{"compound": "clausthalite (PbSe)", "system": "at a pressure of 4 GPa", "method": "DFT (PBEsol)", "calculated VBM–CBM gap [eV]": 0.00, "experiment": "PbSe (halite, Fm-3m) at ambient pressure: band gap = 0.27 eV"}
{"compound": "zinc-blende BP", "space_group": "F-43m", "system": "+3% shear strain between [110] and [001]", "method": "r2SCANh", "calculated VBM–CBM gap [eV]": 1.78, "experiment": "unstrained BP (zinc blende, F-43m): band gap = 2.0 eV"}
{"compound": "Cu3AsSeS3", "space_group": "R3m", "method": "HSE12", "remark": "doubtful", "calculated VBM–CBM gap [eV]": 0.25}
{"compound": "ZnIn2Te4", "space_group": "I-4", "system": "on the lattice of CdIn2Te4", "method": "DFT (PBEsol)", "calculated VBM–CBM gap [eV]": 0.83, "experiment": "unstrained ZnIn2Te4 (I-4): band gap = 1.4 eV (roughly, a direct gap, at an unstated temperature, by optical absorption)"}
{"compound": "SrZnP", "space_group": "C2/m", "method": "HSE06 hybrid DFT", "calculated VBM–CBM gap [eV]": 1.03}
{"compound": "Ba2Cu", "space_group": "C2/m", "method": "HSE06 hybrid DFT", "calculated VBM–CBM gap [eV]": 0.00}
{"compound": "Ba4Si3O10", "space_group": "I4/mmm", "method": "DFT-LDA", "calculated VBM–CBM gap [eV]": 2.30}
{"compound": "Ba2ReH7", "space_group": "Cm", "method": "HSE06 hybrid DFT", "calculated VBM–CBM gap [eV]": 2.38}
{"compound": "MgAcSiBr", "space_group": "R-3m", "system": "with the lattice vectors of MgAcGeBr", "method": "vdW-DF2", "calculated VBM–CBM gap [eV]": 1.03}
{"compound": "Cu2SiSe3", "space_group": "Imm2", "system": "at a pressure of 1 GPa", "method": "HSE06 hybrid DFT", "remark": "doubtful", "calculated VBM–CBM gap [eV]": 0.63}
{"compound": "Y6Al2N", "space_group": "Fm-3m", "method": "HSEsol", "calculated VBM–CBM gap [eV]": 0.00}
{"compound": "Sc2PBi", "space_group": "P63/mmc", "method": "HISS", "calculated VBM–CBM gap [eV]": 0.00}
{"compound": "Ge2W", "space_group": "I4/mmm", "method": "rev-vdW-DF2", "calculated VBM–CBM gap [eV]": 0.00}
{"compound": "HfPtNi2", "space_group": "P4/mmm", "method": "HSE12s", "calculated VBM–CBM gap [eV]": 0.00}
{"compound": "TaNbSb2", "space_group": "Pmm2", "method": "r2SCAN+SOC", "calculated VBM–CBM gap [eV]": 0.00}
{"compound": "MoPt4", "space_group": "I4/m", "method": "HSE12", "calculated VBM–CBM gap [eV]": 0.00}
{"compound": "Ni8Sn", "space_group": "I4/mmm", "method": "PBEsol+DMFT", "calculated VBM–CBM gap [eV]": 0.00}
{"compound": "AgTlTe", "space_group": "Pnma", "system": "+1.6% biaxial (001) strain at constant perpendicular cell length", "method": "r2SCAN meta-GGA", "calculated VBM–CBM gap [eV]": 0.93}
{"compound": "Ga3AlP2Sb2", "space_group": "Cmm2", "system": "+1.5% uniaxial strain along [001]", "method": "MGGAC", "calculated VBM–CBM gap [eV]": 1.12}
{"compound": "SnB2TiO6", "space_group": "R-3", "method": "HSE06 hybrid DFT", "calculated VBM–CBM gap [eV]": 3.35}
{"compound": "galena (PbS)", "system": "+1% strain applied along the [110] axis", "method": "r2SCAN meta-GGA", "calculated VBM–CBM gap [eV]": 0.63, "experiment": "unstrained PbS (galena, Fm-3m): band gap = 0.4 eV"}
{"compound": "Zn3GaN4", "space_group": "P-43m", "method": "DFT (PBEsol)", "calculated VBM–CBM gap [eV]": 0.00}
{"compound": "Ti2VMoN2", "space_group": "Imm2", "system": "under uniaxial strain of -3% in the [001] direction, other dimensions fixed", "method": "HSE06 hybrid DFT", "calculated VBM–CBM gap [eV]": 0.00}
{"compound": "TaMo7", "space_group": "P4/mmm", "method": "SCAN+rVV10", "calculated VBM–CBM gap [eV]": 0.00}